Simulation summary

* In1 Sb1 Sn1 (space group P3m1), (11-20) slab, 4.3 Å thin film: DFT-r2SCAN surface energy γ 0.4 J/m^2
* Cr1 Mn4 W1 (space group F-43m), Sb dopant on a Cr site (SbCr), 1 in every 4 substituted: PBEsol+DMFT highest long-lived on-site d-electron moment in the paramagnetic (PM) phase 0.844 μ_B, largest instantaneous d-shell moment m<sub>inst</sub> 2.262 μ_B
* Rh2In2Sn, (10-10) film, about 8 Å thick (on the ordered crystal's own axes), with Ga for the outermost In: DFT-r2SCAN DOS within ~0.2 eV of E<sub>F</sub> 0.466 states/eV per atom
* Mg2Cd4HgSe7 (space group R3m): DFT-r2SCAN cell length a 4.307 angstrom, lattice parameter c 73.78 angstrom
* C40 TiSi<sub>2</sub>: DFT-r2SCAN atomic volume 14 Å³ per atom; vs observed: TiSi2 (Fddd): volume 14.14 Å³/atom (diffraction)
* beta-Y<sub>2</sub>Si<sub>2</sub>O<sub>7</sub> (space group C2/m), Pt dopant on a Si site (PtSi), 1 in every 6 substituted: DFT-HSE06 cell length a 6.759 angstrom, b 8.987 angstrom, lattice parameter c 4.926 angstrom, mean distance between the dopant and its 4 nearest neighbours 1.925 angstrom, relative change in volume per atom 2.579 %
* antifluorite Mg<sub>2</sub>Ge (space group Fm-3m), Mo dopant on a Mg site (MoMg), 1 in every 32 substituted: N12 (remark: doubtful) total spin magnetic moment of the cell 0.222 μ_B, maximum local spin moment 0.253 μ_B
* As5 S3 Sb1 Se6 (space group Cm): r²SCAN+D3(BJ) hole effective mass m<sub>h</sub>* harmonically averaged over directions 0.696 m0, median of the energy distribution of optical transitions 2.565 eV, energy relative to the composition-weighted average of Sb<sub>2</sub>SSe<sub>2</sub> and As<sub>2</sub>SSe<sub>2</sub> in their R-3m forms 3.717 meV per atom